51R-SiC (R3m): theory against experiment

Lattice constant a
- calculated, DFT-PBE: 3.095 Å
- calculated, DFT-PBEsol: 3.079 Å
- calculated, DFT (r2SCAN): 3.078 Å
- lab: 3.08 Å (51R)
- lab: 3.073 Å (51R(1))
- lab: 3.079 Å (51R(2), hexagonal axes)

Lattice constant c
- calculated, DFT-PBEsol: 128.4 Å
- calculated, DFT (r2SCAN): 128.4 Å
- calculated, DFT-PBE: 129.1 Å
- lab: 128.18 Å (51R)
- lab: 129 Å (51R)
- lab: 128.17 Å (51R)
- lab: 128.437 Å (51R(2), hexagonal axes)

Volume
- calculated, DFT (r2SCAN): 10.32 Å³/atom
- calculated, non-SCC DFTB (tight binding): 10.54 Å³/atom
- calculated, SevenNet-0 (machine-learned potential): 10.5 Å³/atom
- calculated, r2SCAN+D4: 10.26 Å³/atom
- calculated, MACE-MPA-0 (machine-learned potential): 10.57 Å³/atom
- calculated, EDIP (force field): 10.38 Å³/atom
- calculated, Vashishta (force field): 10.31 Å³/atom
- calculated, MACE-MPA-0+D3(BJ) (machine-learned potential): 10.35 Å³/atom
- calculated, SevenNet-l3i5 (machine-learned potential): 10.49 Å³/atom
- calculated, DFT-PBE: 10.5 Å³/atom
- calculated, PET-MAD-S 1.6 (machine-learned potential): 10.35 Å³/atom
- calculated, DFT-PBEsol: 10.35 Å³/atom
- calculated, GFN1-xTB (tight binding): 11.29 Å³/atom
- calculated, MEAM (force field): 10.35 Å³/atom
- lab: 10.34 Å³/atom (51-layer polytype, diffraction)

Density
- calculated, DFT (r2SCAN): 3.222 g/cm³
- calculated, DFT-PBEsol: 3.221 g/cm³
- calculated, DFT-PBE: 3.172 g/cm³
- lab: 3.218 g/cm³ (51R, 300 K)